Computed values

When LaNiGa₂ in Cmmm, No. 65 (at 6 GPa) is calculated with PBEsol, the volume is 18.1 Å³ per atom.
We ran r2SCAN on ordered PtGe₀.₅Si₀.₅ in P2₁, No. 4 (remark: doubtful: it includes the strain energy of another functional's geometry) and found that its enthalpy of formation is -0.39 eV/atom.
When NdAu₂Ge₂ in I4/mmm, No. 139 is calculated with PBEsol, the volume is 20.0 Å³ per atom.
When cubic perovskite magnesium metatitanate is calculated with TASK (remark: doubtful), the effective mass of electrons is 0.67 m0.
We ran PBE on ZB gallium(III) arsenide (+4.5% uniaxial strain along [110], other dimensions held) and found that its ΔE vs. the undeformed cell is 15.75 meV/atom and its uniaxial stress (tension positive) is 4.674 GPa.
When bct tin in I4/mmm, No. 139 is calculated with r2SCAN (remark: doubtful: it relaxed to a cell whose proportions differ from the given one's by over 8%), the volume is 27.2 Å³ per atom. In the lab, it shows a volume of 29.51 Å³/atom (diffraction).
When AgCuPdSn in F-43m is calculated with MACE-MPA-0 (machine-learned potential), the volume is 16.8 Å³ per atom.
We ran HSE06 on wurtzite cadmium(II) sulfide in P6₃mc, No. 186 and found that its calculated E_g^dir is 1.865 eV. In experiments on it, the band gap is 2.4 eV (295 K).
We ran r2SCAN on Cu₂NiSe₃ in P6̄m2, No. 187 (at 3 GPa) and found that its DOS near E_F (about ±0.4 eV) is 0.563 states/eV per atom, its spin polarization near the Fermi level is -35.57 % and its maximum spin magnetic moment on a single atom is 0.739 μB.
We ran r2SCAN on Mg₂TiGeO₆ in R3, No. 146 (on the lattice of Mg2SnGeO6) (remark: doubtful) and found that its effective mass of electrons is 2.32 m0.
When CdCu₂O₃ in P3m1, No. 156 (+0.8% biaxial strain in the (0001) plane) is calculated with PBEsol, the volume is 12.7 Å³ per atom.
We ran PBEsol on MnFeNi₂ in I4̄m2, No. 119 (+1.5% uniaxial strain along [100]) (remark: not the ground state; doubtful: the cells may be in different spin or electronic states, so their differences needn't come from the stated change) and found that its net magnetic moment μ is 1.76 μB per atom.
When Sn2GeC in P3m1 is calculated with PBE, the calculated energy band gap is 0.00 eV.
We ran PET-MAD-S 1.6 (machine-learned potential) on ordered CdS₀.₈Te₀.₂ in R3̄m, No. 166 and found that its elastic stiffness coefficient c44 is 33.06 GPa.
We ran rev-vdW-DF2 on Cu2Cr2PAs in P4mm and found that its net magnetic moment μ is 0.03 μB per atom.
We ran WC on layered α-lithium metaaluminate (remark: without LO-TO splitting) and found that its ω_max(Γ) is 724 cm⁻¹.
We ran HSE06 on Na₂LiNi₃O₆ in P1̄, No. 2 (-1.5% biaxial strain in the (010) plane) and found that its maximum spin magnetic moment on a single atom is 0.878 μB.
When Sn₃Al in P6̄m2, No. 187 is calculated with SevenNet-l3i5 (machine-learned potential) (remark: doubtful: it relaxed to a cell whose proportions differ from the given one's by over 8%; without LO-TO splitting), the ω_max(Γ) is 154 cm⁻¹.
When In₂GaAlN₄ in P3m1, No. 156 is calculated with PBEsol, the lattice constant a is 3.330 angstrom, the cell parameter along the c axis is 10.95 angstrom, the density is 6.036 g/cc and the average nearest-neighbor distance ⟨d_NN⟩ is 1.973 angstrom.
We ran HSE06 on Sn4S7Te in R3m and found that its calculated energy band gap is 0.93 eV.
We ran GLLB-SC on ordered PbSe₀.₅Te₀.₅ in P4mm, No. 99 (+1% uniaxial strain along [001]) and found that its calculated energy band gap is 1.13 eV. As measured, unstrained PbSe0.5Te0.5 (alloy, Fm-3m) has a band gap of 0.3 eV (300 K, optical gap).
We ran RPBE on CaMg₂Sb₂ in P3̄m1, No. 164 and found that its hole effective mass m_h* harmonically averaged over directions is 0.208 m0, its Voigt–Reuss–Hill shear modulus is 24.92 GPa, its aggregate Young's modulus Y (VRH) is 61.23 GPa, its elastic stiffness coefficient c11 is 75.50 GPa and its elastic stiffness coefficient c12 is 25.60 GPa.
When C54 titanium disilicide in Fddd, No. 70 (-1.5% uniaxial strain along [001]) is calculated with PBE, the lattice constant a is 4.824 angstrom, the unit-cell parameter b is 8.273 angstrom, the cell parameter along the c axis is 8.429 angstrom, the density is 4.108 g/cc, the average nearest-neighbor distance ⟨d_NN⟩ is 2.517 angstrom and the min. Ti–1NN distance is 2.531 angstrom. Experimentally, TiSi2 (Fddd) has a = 4.8, b = 8.27, c = 8.55 Å (quoted from Rosenkranz and Frommeyer, on the paper's own axes). Experimentally, unstrained TiSi2 (Fddd) has a density of 4.043 g/cm³.
When GaAlSeS in P3m1, No. 156 (+1.2% biaxial strain in the (0001) plane) is calculated with MACE-MPA-0+D3(BJ) (machine-learned potential), the ΔE vs. the undeformed cell is 2.320 meV/atom and the mean in-plane normal stress in the tension-positive convention is 1.303 GPa.
We ran rigid-ion Morse (force field) on Ca2TiSiO6 in Fm-3m (+1.5% biaxial strain in the (001) plane) and found that its volume is 10.6 Å³ per atom. Experiment gives unstrained Ca2TiSiO6 (Fm-3m) a volume of 10.17 Å³/atom (diffraction).
We ran PBEsol on Mg₂CdZnTe₄ in P3m1, No. 156 and found that its B_0 is 40 GPa.
When ordered ZnS₀.₈Se₀.₂ in R3m, No. 160 (at 6 GPa) is calculated with PBEsol, the volume is 18.5 Å³ per atom.
We ran HSEsol on In₆TeO₁₂ in R3̄, No. 148 and found that its calculated E_g^dir is 2.574 eV.
We ran PW91 on Pd4Co2Si3 in Amm2 (spins alternating (010) planes) and found that its DOS near E_F (about ±0.2 eV) is 0.652 states/eV per atom and its maximum spin magnetic moment on a single atom is 0.001 μB.
When CsPbCl2Br in P4/mmm is calculated with PBE, the elastic stiffness coefficient c13 is 6.65 GPa, the elastic stiffness coefficient c33 is 44.76 GPa, the elastic stiffness coefficient c44 is 4.64 GPa, the Poisson's ratio (Voigt–Reuss–Hill average) is 0.306, the longitudinal sound velocity v_l (polycrystalline) is 2.842 km/s and the isotropic aggregate V_S is 1.504 km/s.
We ran HSE03 on FeOCl in P2/c (-1% uniaxial strain along [100]) (remark: doubtful: it includes the strain energy of another functional's geometry) and found that its ΔE vs. the undeformed cell is -3.095 meV/atom.
We ran PET-MAD-S 1.6 (machine-learned potential) on Hf₃Ni₂Si₃ in Cmcm, No. 63 and found that its volume is 15.0 Å³ per atom. Measurements on it find a volume of 15.35 Å³/atom (diffraction).